DFT (PBE) predicts that Be2YN2Br in P-6m2 has a lattice constant a of 3.139 Å, a lattice constant c of 8.807 Å, a density of 4.746 g/cm³, a mean distance to the nearest neighbour of 2.045 Å and a shortest distance between two atoms of 1.914 Å. HSE06@PBE predicts that a neutral vacancy on the nitrogen sublattice (site 1 of 4) in monoclinic ordered Ga0.25Al0.75N in No. 6 (32 atoms per supercell) has a computed widest gap near the Fermi level of 2.902 eV, a computed gap between filled and empty levels of 0.804 eV, a net spin moment of the cell of 1 μB and a largest spin moment on one atom of 0.140 μB. As measured, Ga0.25Al0.75N (alloy, wurtzite, P63mc) has a band gap of 5.25 eV (film, 300 K, deep-UV photoluminescence). HSE06+D3(BJ) gives orthorhombic CuO4Se in No. 63 a largest spin moment on one atom of 0.806 μB. As measured, CuO4Se (Pnma) has an ordered moment of 0.9 μB (for Cu, give or take 0.1, at 7.2 K, by neutron diffraction, on a powder). DFT (PBEsol) gives a neutral Li interstitial in InVC2 in P3m1 (36-atom cell) (remark: doubtful: the moment doesn't fit the electron count, so bands are partly filled on this k-mesh) a computed widest gap near the Fermi level of 0.439 eV and a computed gap between filled and empty levels of 0.000 eV. r2SCAN meta-GGA gives selenium at the phosphorus position in tetragonal InPPd5 in No. 123 (1/4 substitution) a lattice constant a of 3.984 Å, a lattice constant c of 6.973 Å, a mean distance from the doped site to its 8 nearest neighbours of 2.510 Å and a change in volume per atom of 1.589 %. DFT (PBEsol) gives aluminum at the gallium position (next to 3 As and 1 P) in orthorhombic As5Ga4In2P in No. 25 (1/8 substitution) a lattice constant a of 4.077 Å, a lattice constant b of 12.22 Å, a lattice constant c of 5.767 Å, a mean distance from the doped site to its 4 nearest neighbours of 2.440 Å and a change in volume per atom of 0.040 %. DFT (PBE) predicts that nickel at the iridium position in cubic IrSi in No. 198 (1/16 substitution) (remark: doubtful: it includes the strain energy of another functional's geometry) has a substitution energy of 0.11 eV. r2SCAN meta-GGA predicts that the (100) surface of PbSn4Se5 in I4/mmm (6.5 Å film) (remark: doubtful: it includes the strain energy of another functional's geometry) has a surface energy of 0.51 J/m2. GFN1-xTB (tight binding) predicts that Bi substituting for Ti (6-fold site) in TiO in P-62m (1 in 18) has a density of states within about 0.4 eV of the Fermi level of 1.294 states/eV per atom. DFT (PBEsol) predicts that the orthorhombic Fe2PdPt(110) surface in No. 47 (6.5 Å slab) (remark: doubtful: differences from other cells or methods may come from unequal k-meshes, smearings or other settings) has a largest spin moment on one atom of 3.064 μB. DFT (PBE) gives cubic AgBa2F6Li in No. 225 a density of 5.419 g/cm³, a mean distance to the nearest neighbour of 2.197 Å, a lattice constant a of 8.514 Å, a mean distance from Li to its 6 nearest neighbours of 1.947 Å and a mean distance from Ag to its 6 nearest neighbours of 2.310 Å. rev-vdW-DF2 predicts that a neutral native tungsten interstitial in trigonal ordered W0.5Mo0.5Se2 in No. 164 (36 atoms per supercell) has a largest shift of a host atom of 1.756 Å. PBE0@PBE predicts that the (10-10) surface of Rb2LiRhCl6 in P-3m1 (6.0 Å film) has an ionization energy of 6.74 eV. DFT (PBE) gives the rhombohedral Al2NP(11-20) surface in No. 160 (10.3 Å slab) an ionization energy of 4.99 eV. DFT-LDA gives α-cristobalite GeO2 a volume of 13.7 Å³/atom. Experiment gives GeO2 (P42/mnm) a volume of 9.22 Å³/atom (diffraction). PBE+D3(BJ) predicts that rhombohedral BiSbSeTe2 in No. 160 (remark: doubtful: the gap is so narrow that the bands may be inverted) has a mean electron effective mass of 0.14 m_e. DFT (PBE) gives the rhombohedral ordered CdS0.5Te0.5(11-20) surface in No. 160 (8.9 Å slab) an electron affinity of 4.17 eV. r2SCAN meta-GGA predicts that a sheet of ordered PbSe0.5S0.5 (remark: doubtful: the cell and its end members may not have kept one structure) has an energy of mixing from PbSe and PbS as such sheets of 10.17 meV/atom. HSE06 hybrid DFT gives monoclinic Bi3SbTe6 in No. 6 a computed band gap of 0.59 eV. DFT (PBEsol) gives the orthorhombic ordered Cd0.25Zn0.75S(010) surface in No. 38 (4.7 Å slab) a surface energy of 1.47 J/m2. vdW-DF-cx gives a neutral vacancy on the tungsten sublattice in trigonal CMoSiW in No. 156 (36 atoms per supercell) a density of states within about 0.4 eV of the Fermi level of 0.559 states/eV per atom. DFT (PBE) predicts that Cs2Na2PBr in P4mm has a shear modulus (Hill average) of 6.35 GPa, a Young's modulus (Hill average) of 16.22 GPa, an elastic constant C11 of 28.55 GPa and an elastic constant C12 of 2.04 GPa. PBE+rVV10L predicts that germanium at the arsenic position in tetragonal As2CuNiSr in No. 119 (1/10 substitution) has a density of states within about 0.4 eV of the Fermi level of 0.390 states/eV per atom. DFT (PBEsol) predicts that the cubic AlLi2Pd(110) surface in No. 216 (6.5 Å slab) (remark: doubtful) has a density of states within about 0.2 eV of the Fermi level of 0.509 states/eV per atom. DFT (PBE) predicts that silicon at the boron position in a sheet of BN (1/16 substitution) has a net spin moment of the cell of 1 μB and a largest spin moment on one atom of 0.250 μB. DFT-LDA gives rhombohedral NPTi2 in No. 166 a density of states within about 0.2 eV of the Fermi level of 0.395 states/eV per atom and a mean Fermi velocity of 2.869 10⁵ m/s. MACE-MPA-0 (machine-learned potential) gives a sheet of BiSbSe2Te (remark: doubtful: the cell and its end members may not have kept one structure) an energy of mixing from Bi2Se2Te and Sb2Se2Te as such sheets of -5.849 meV/atom. PBE+D2 predicts that a sheet of trigonal NbS2 in No. 164 (3 monolayers) has a work function of 5.40 eV. DFT (PBE) gives the (001) surface of tetragonal WSi2 in I4/mmm (15.6 Å film) (remark: doubtful: it includes the strain energy of another functional's geometry) a surface energy of 2.52 J/m2. HSE06@PBE predicts that a sheet of α-PbO in P4/nmm (1 layer) has an electron affinity of 1.81 eV. PET-OMat-S (machine-learned potential) predicts that a neutral iron antisite on the zirconium site in C15 Fe2Zr (Fe-rich environment, 24 atoms per supercell) has a formation energy of 0.10 eV. DFT (PBEsol) predicts that trigonal ordered In0.5Al0.5Sb in No. 156 has a lattice constant a of 4.470 Å, a lattice constant c of 7.361 Å, a density of 5.022 g/cm³, a mean distance to the nearest neighbour of 2.710 Å and a shortest distance between two atoms of 2.675 Å.